With MACE-MPA-0 (machine-learned potential), we obtain for Ba2Bi3 (Immm) (+1% biaxial strain in the (001) plane) a mean atomic volume of 40.3 Å³ per atom. Experiment gives unstrained Ba2Bi3 (Immm) a volume of 38.43 Å³/atom (293 K, diffraction). Calculations on Cd3STe2 (P63mc) with DFT-LDA yield a mean atomic volume of 30.0 Å³ per atom. Calculations on Zn₄SeS₂Te (Cm) with HSE yield a computed band gap of 1.69 eV. Calculations on HfTi₂GeO₈ (P2/m) with MACE-MPA-0 (machine-learned potential) yield a mean atomic volume of 10.9 Å³ per atom. With r²SCAN, we obtain for V₅Mo (C2/m) (remark: without LO-TO splitting) an ω_max(Γ) of 268 cm-1. With HSE, we obtain for Pb₃Sn₂SeTe₄ (I4mm) (at 6 GPa) (remark: doubtful: the gap is so narrow that the bands may be crossed or inverted) a computed lowest direct band-gap energy E_dir of 0.065 eV. Calculations on Lu₆TeO₁₂ (R3̄) with HSE yield a computed lowest direct band-gap energy E_dir of 4.789 eV. With r²SCAN, we obtain for Cu₂HgSnTe₃Se (Cm) a formation enthalpy of -0.22 eV per atom. Calculations on ScPd₂In₂ (P3̄m1) with GGA-PBEsol yield a formation enthalpy of -0.69 eV per atom. Calculations on Pb4O2SBr2 (C2/m) with GGA-PBEsol yield an ε(0) of 26.6. With r²SCAN, we obtain for ordered Rb₀.₈K₀.₂H (R3̄m) (-2% biaxial strain in the (0001) plane) an out-of-plane strain ε_⊥ for the (0001) orientation of 1.259 %. Calculations on Co₃CuAl₂ (P4mm) (+3% biaxial strain in the (001) plane) with OFR2 yield a mean atomic volume of 11.6 Å³ per atom. With r2SCAN+rVV10, we obtain for CrSbF6 (R-3) a hole conductivity effective mass (directional harmonic mean) of 3.056 m₀ and a highest spin magnetic moment among all atomic sites of 2.551 μB. With PET-OMat-S (machine-learned potential), we obtain for MnFe₃ (Pm3̄m) (remark: without LO-TO splitting) an ω_max(Γ) of 246 cm-1. Calculations on Ta2WMoP4 (Amm2) with r²SCAN yield a formation enthalpy of -0.79 eV per atom. Calculations on ordered Ge₀.₆₂₅Si₀.₃₇₅ (Cm) with HSE yield a mean atomic volume of 21.8 Å³ per atom. Calculations on Sc₂WC₂ (C2/c) with r²SCAN yield a mean atomic volume of 14.0 Å³ per atom. Calculations on Hg4Te3Se (Pm) with rVV10 yield a B_0 of 23 GPa. With vdW-DF3-opt2, we obtain for BaCu₂Si₂N (I4/mmm) a mean atomic volume of 16.5 Å³ per atom. Calculations on MoPtO₄ (I4₁md) with MACE-MPA-0 (machine-learned potential) (remark: without LO-TO splitting) yield an ω_max(Γ) of 574 cm-1. With GGA-PBEsol, we obtain for VNiC (P6̄2m) a softest optical mode frequency at q = 0 (negative if unstable) of 163.3 cm-1. Calculations on LaScTa₂O₈ (C2) with GGA-PBEsol yield an ε(0) of 32.4. With HSE12s, we obtain for ordered Cs₀.₂Rb₀.₈Cl (Immm) a computed band gap of 6.22 eV. With WC, we obtain for Rb4SSe (P4/mmm) (+1% biaxial strain in the (001) plane, other dimensions held) a softest optical mode frequency at q = 0 (negative if unstable) of 45.08 cm-1. Calculations on ordered HgS₀.₇₅Te₀.₂₅ (Amm2) with GGA-PBEsol (remark: without LO-TO splitting) yield an ω_max(Γ) of 263 cm-1. Calculations on RaSrBiAsO₆ (R3) with GGA-PBEsol (remark: without LO-TO splitting) yield an ω_max(Γ) of 653 cm-1. Calculations on SrZn₂P (I4̄m2) (on the lattice of SrAu2P) with SCAN+rVV10 yield a near-Fermi-level density of states (DOS, window half-width ≈ 0.2 eV) of 0.354 states/eV per atom and an average electron speed at the Fermi level of 5.739 10⁵ m/s. Calculations on Ag₄Au₄SeS₃ (Cm) with r²SCAN (remark: doubtful) yield a hole conductivity effective mass (directional harmonic mean) of 0.276 m₀. With PET-OMat-S (machine-learned potential), we obtain for Li₂MgI₄ (C2/m) a mean atomic volume of 34.3 Å³ per atom. Calculations on LaAu2Cd (Fm-3m) with r²SCAN yield a mean atomic volume of 23.2 Å³ per atom. Calculations on ScCo₃Al₄ (Im3̄m) with DFT-LDA yield a computed band gap of 0.00 eV. Calculations on YPb₂ (Cmcm) (+0.75% biaxial strain in the (100) plane) with HSEsol+SOC yield a mean atomic volume of 27.5 Å³ per atom. As measured, unstrained YPb2 (Cmcm) has a volume of 27.77 Å³/atom (diffraction).